DFT results

crystal & symmetry & theory & calculated band gap [eV] & expt. \\
\hline
KTl$_{3}$V$_{2}$Cl$_{9}$ & C2/m & r²SCAN+U+rVV10 & 0.2 & - \\
CH$_{7}$N$_{7}$O$_{4}$ & P$\bar{1}$ & HSE06 & 3.6 & - \\
LaGdHf2O7 & Imma & HSE06 & 5.5 & - \\
C$_{18}$H$_{12}$BrN$_{5}$O & P$\bar{1}$ & HSE06 & 4.1 & - \\
CrCoNi$_{6}$ & Amm2 & r2SCAN & 0.0 & - \\
CoRh$_{2}$GeO$_{6}$ & R3 & HSE06 & 3.0 & - \\
Ac2UNpO8 & P-1 & HSE06 & 2.6 & - \\
Na$_{2}$MnSe$_{2}$S & C2/m & HSE06 & 0.9 & - \\
KCd(CO$_{3}$)$_{2}$ & C2/c & r2SCAN & 0.0 & - \\
RbVCl$_{6}$ & C2/m & r²SCAN+rVV10 & 0.9 & - \\
MgFeTi(PO$_{4}$)$_{3}$ & R3c & HSE06 & 4.1 & - \\
RbAcZnTe3 & P21/m & r²SCAN+rVV10 & 1.6 & - \\
Ag$_{7}$Te$_{3}$Se & Cm & r²SCAN+rVV10 & 0.0 & - \\
K$_{2}$CaUSe$_{4}$ & P2/m & HSE06 & 2.2 & - \\
La$_{3}$Ta$_{2}$N$_{5}$S$_{2}$ & I4/mmm & GW (G0W0@r²SCAN) & 0.9 & - \\
La4Bi3Se & P2/c & r²SCAN+rVV10 & 0.0 & - \\
CaLa$_{8}$Co$_{4}$ & C2/m & r2SCAN & 0.0 & - \\
WNiPt6 & I4/mmm & r2SCAN & 0.0 & - \\
K2Cr2GeSe6 & C2/m & HSE06 & 1.3 & - \\
Mn$_{7}$CrO$_{16}$ & P2/m & HSE06 & 2.2 & - \\
EuLu$_{2}$Se$_{4}$ & Pnma & HSE06 & 1.7 & band gap = 1.7 eV (optical) \\
LiP4N7 & C2/c & HSE06 & 5.2 & - \\
Ba2CeAg2S5 & C2/m & HSE06 & 1.4 & - \\
NaCuSe$_{3}$ & C2/c & HSE06 & 0.0 & - \\